DFT results

compound, symmetry, case, functional, mean atomic volume [Å^3/atom], experiment
As₂TeSeS, P1, -, r2SCAN+D4, 29.3, -
PaRu₂Tl, Fm3̄m, -, r²SCAN, 18.7, -
LaBiNi₂O₆, P2₁/m, -, r2SCAN+U, 11.7, -
Mg₅Ni₂O₈, P4₂/mmc, -, r2SCAN+U, 9.6, -
BaNi2S2, I4/mmm, -, r²SCAN, 18.1, -
Cs2Ag2F13, P-1, -, r²SCAN, 17.6, -
La₂C₂Sb, C2/m, -, r²SCAN, 24.2, -
Hg₂AlCl₄, P1̄, -, r2SCAN+D4, 27.8, -
Ta₄GeAs₃, Pmmn, no spin, r²SCAN, 17.5, -
NiMnO₂(OH), Cmc2₁, -, r2SCAN+U, 9.2, -
Sr₄CdO₅, I4/m, -, r2SCANh, 16.2, -
YMgNi, Cmcm, -, r²SCAN, 21.2, -
BaSrAg₄Se₄, P4/mmm, -, HSEsol, 23.4, -
LiBaSF, P4/nmm, -, r²SCAN, 19.9, -
CsBaCl₃, Pnma, -, PBE, 37.8, -
CaBeC2, Amm2, -, r²SCAN, 11.7, -
AcIr₂P₂, P4/nmm, -, r²SCAN, 17.8, -
Au₃O₂(CO₃), P1̄, -, r2SCAN+rVV10, 13.9, -
cubic diamond (carbon), -, -, r²SCAN, 5.6, "volume 5.67 Å³/atom (293 K, diffraction)"
Pd3Bi2, Pmmn, -, r²SCAN, 20.3, -
RbPbBi, C222₁, -, r²SCAN, 40.7, -
Ta₂Ir, P6₃/mmc, -, r²SCAN, 16.9, -
CuZrI6, C2, -, r2SCAN+rVV10, 38.4, -
Rb₂CoH₅, Fmm2, -, r²SCAN, 18.6, -
CsZnSbTe, P4/nmm, -, PBE, 37.9, -
Cs₆Tl₂Pb₃Sn₄, P1, -, r²SCAN, 51.1, -
K2AuBi, P-3m1, -, r2SCAN+rVV10, 39.2, -
LaHfTa₂N₅, Cmcm, -, PBE, 12.5, -
In(OH)₃ (indium hydroxide), Cc, -, r²SCAN, 8.7, -
beta-InSe, P63/mmc, -, r²SCAN, 30.9, -
K3IrO2, P42/mnm, -, r²SCAN, 22.6, -
WO₃ (tungsten trioxide), P6, -, r²SCAN, 20.1, WO3 (P21/c): volume 13.24 Å³/atom (diffraction)